Calculated properties

With DFT (PBE), we obtain for Na2ZrWS4 [#187] (biaxial ε_∥ = +1.5%, (11-20) plane) an a-axis lattice constant of 3.550 angstrom, a cell parameter along the c axis of 14.35 angstrom, a mass density of 4.835 g cm⁻³, a nearest-neighbor distance averaged over all atoms of 2.600 angstrom, a shortest Zr nearest-neighbour distance of 2.605 angstrom and a distance from Zr to its farthest first-shell neighbor of 2.623 angstrom.
Calculations on PrCo6Cu3Cd2 [#194] with DFT (PBE) yield an a-axis lattice constant of 4.947 angstrom and a cell parameter along the c axis of 16.45 angstrom.
Calculations on InGa2P3 [#44] (biaxial ε_∥ = -1%, (001) plane) with DFT (PBEsol) yield an a-axis lattice constant of 3.897 angstrom, a b-axis length of 11.71 angstrom, a cell parameter along the c axis of 5.648 angstrom, a mass density of 4.472 g cm⁻³, a nearest-neighbor distance averaged over all atoms of 2.373 angstrom and a shortest Ga nearest-neighbour distance of 2.343 angstrom.
Measurements on TiO2 (Pbca) find a = 5.138 Å (single crystal, 298 K, single-crystal X-ray diffraction, on the paper's own axes) and a density of 4170 kg/m³ (brookite). Calculations on brookite TiO2 [Pbca] with DFT (PBEsol) yield an a-axis lattice constant of 5.126 angstrom, a b-axis length of 9.174 angstrom, a cell parameter along the c axis of 5.444 angstrom, a mass density of 4.145 g cm⁻³, a nearest-neighbor distance averaged over all atoms of 1.879 angstrom and a shortest O nearest-neighbour distance of 1.860 angstrom.
When LaZn (Pm-3m) is measured, a = 3.75 Å (B2 (CsCl type)). Calculations on LaZn [#221] with DFT (PBEsol) yield an a-axis lattice constant of 3.690 angstrom, a mass density of 6.752 g cm⁻³ and a nearest-neighbor distance averaged over all atoms of 3.196 angstrom.
Calculations on Rb2KTaO8 [I-42m] with DFT (PBEsol) yield an a-axis lattice constant of 7.015 angstrom, a cell parameter along the c axis of 7.796 angstrom, a mass density of 4.493 g cm⁻³ and a nearest-neighbor distance averaged over all atoms of 1.857 angstrom.
Calculations on TaMoSe2Te2 [P-6m2] with rev-vdW-DF2 yield an a-axis lattice constant of 3.462 angstrom, a cell parameter along the c axis of 13.57 angstrom, a mass density of 8.133 g cm⁻³, a nearest-neighbor distance averaged over all atoms of 2.679 angstrom, a shortest Ta nearest-neighbour distance of 2.782 angstrom and a distance from Ta to its farthest first-shell neighbor of 2.782 angstrom.
With DFT (PBE), we obtain for Hf3Mn8Al [R3m] an a-axis lattice constant of 4.862 angstrom and a cell parameter along the c axis of 23.93 angstrom.
With DFT (PBE), we obtain for CuVS2 [P-3m1] (remark: not the ground state) an a-axis lattice constant of 3.508 angstrom, a cell parameter along the c axis of 5.701 angstrom, a mass density of 4.880 g cm⁻³ and a nearest-neighbor distance averaged over all atoms of 2.464 angstrom.
Calculations on Cs2Co4Zn2O7 [#136] with PBE+U yield an a-axis lattice constant of 11.11 angstrom and a cell parameter along the c axis of 3.521 angstrom.
Experimentally, Na0.5K0.5NbO3 (alloy, Amm2) has a density of 4.46 g/cm³ (ceramic, hot pressed, 98.9% dense). Calculations on KNaNb2O6 [#160] with DFT (PBE) yield an a-axis lattice constant of 5.673 angstrom, a cell parameter along the c axis of 14.02 angstrom, a mass density of 4.385 g cm⁻³, a nearest-neighbor distance averaged over all atoms of 2.034 angstrom, a shortest Na nearest-neighbour distance of 2.551 angstrom and a distance from Na to its farthest first-shell neighbor of 2.551 angstrom.
With DFT (PBEsol), we obtain for Fe7Co4Ni3 [#123] (uniaxial [001] strain of -1.5%) an a-axis lattice constant of 2.873 angstrom, a cell parameter along the c axis of 18.62 angstrom, a mass density of 8.675 g cm⁻³, a nearest-neighbor distance averaged over all atoms of 2.425 angstrom, a shortest Ni nearest-neighbour distance of 2.427 angstrom and a distance from Ni to its farthest first-shell neighbor of 2.873 angstrom.
With DFT (PBE), we obtain for InAlNSb [#156] an a-axis lattice constant of 3.940 angstrom, a cell parameter along the c axis of 6.609 angstrom, a mass density of 5.188 g cm⁻³, a nearest-neighbor distance averaged over all atoms of 2.175 angstrom, a shortest N nearest-neighbour distance of 1.872 angstrom and a distance from N to its farthest first-shell neighbor of 1.872 angstrom.
With DFT (PBEsol), we obtain for FePtPdNi [#47] an a-axis lattice constant of 3.616 angstrom, a b-axis length of 3.793 angstrom, a cell parameter along the c axis of 3.811 angstrom, a mass density of 13.22 g cm⁻³ and a nearest-neighbor distance averaged over all atoms of 2.620 angstrom.
Experimentally, unstrained BeO (bromellite, P63mc) has a density of 3.017 g/cm³ (single crystal, natural crystals, about 98% BeO). Calculations on zinc-blende BeO (biaxial ε_∥ = -0.8%, (111) plane) with DFT (PBE) yield an a-axis lattice constant of 3.811 angstrom, a mass density of 3.001 g cm⁻³, a nearest-neighbor distance averaged over all atoms of 1.648 angstrom, a shortest O nearest-neighbour distance of 1.648 angstrom, a distance from O to its farthest first-shell neighbor of 1.658 angstrom and a relative change in the (111) interplanar spacing of 0.231 %.
With DFT (PBEsol), we obtain for Pt2ZnSn [F-43m] (at 12 GPa) an a-axis lattice constant of 6.256 angstrom, a mass density of 15.58 g cm⁻³, a nearest-neighbor distance averaged over all atoms of 2.709 angstrom, a shortest Sn nearest-neighbour distance of 2.709 angstrom, a distance from Sn to its farthest first-shell neighbor of 2.709 angstrom and a dilatation ΔV/V of -6.125 %.